Computed values

GdCu₂O₄ (space group C2/c)
functional: r2SCAN meta-GGA
E_form: -1.86 eV per atom

Mn3Al2Si4 (space group C222)
functional: r2SCAN meta-GGA
theoretical density: 5.15 g cm⁻³
crystal binding energy relative to isolated atoms: 4.15 eV per atom

WO₂Cl₂ (space group Fmm2)
functional: GGA-PBEsol
magnetization M: 0.00 μB per atom

Ni6SnS2 (space group I4mm)
functional: r2SCAN meta-GGA
theoretical density: 7.56 g cm⁻³
E_hull (compound itself excluded from the hull): 41 meV atom⁻¹
crystal binding energy relative to isolated atoms: 4.38 eV per atom
density of states at the Fermi level: 0.59 per eV per atom
expt.: Ni6SnS2 (butianite, tetragonal, I4/mmm): density = 7.353 g/cm³ (X-ray density)

NaB₂F₇ (space group C2)
functional: r2SCAN meta-GGA
electronic part of the relative permittivity at the r²SCAN level: 1.60

LiMgNi6C2 (space group Fm-3m)
functional: GGA-PBE
magnetization M: 0.17 μB per atom

NaCuTe (space group P4/nmm)
functional: r2SCAN+rVV10
theoretical density: 5.37 g cm⁻³
E_hull (compound itself excluded from the hull): 30 meV atom⁻¹
crystal binding energy relative to isolated atoms: 3.16 eV per atom

Ba₂NiIrO₆ (space group C2/m), pH: 14
functional: a Pourbaix diagram (r2SCAN+U, with tabulated energies of ions and oxides)
thermodynamic driving force for aqueous decomposition at pH 14 and a potential of 1.23 V: 0.07 eV per atom
fraction of atoms, not counting oxygen and hydrogen, that pass into solution or the gas phase at pH 14 and a potential of 1.23 V: 50 %
PBR based on oxygen-containing solid products (pH 14, 1.23 V): 0.5

GaBr₂ (space group Pnna)
functional: r2SCAN+rVV10
E_form: -0.82 eV per atom

K₂CuFeF₆ (space group Fm3̄m)
functional: r2SCAN meta-GGA
magnetization M: 0.00 μB per atom

NbFe4Si2 (space group P42/mnm), double counting: fixed, kelvin: 600
functional: PBEsol+DMFT at 600 K with a fixed double counting
share of the density of states projected onto magnetic ions at the poorer gap edge in dynamical mean-field theory (0 if there is no gap or a wide band sets it): 0.0 %

KAu₃Cd₂ (space group P6/mmm)
functional: r2SCAN meta-GGA
magnetization M: 0.00 μB per atom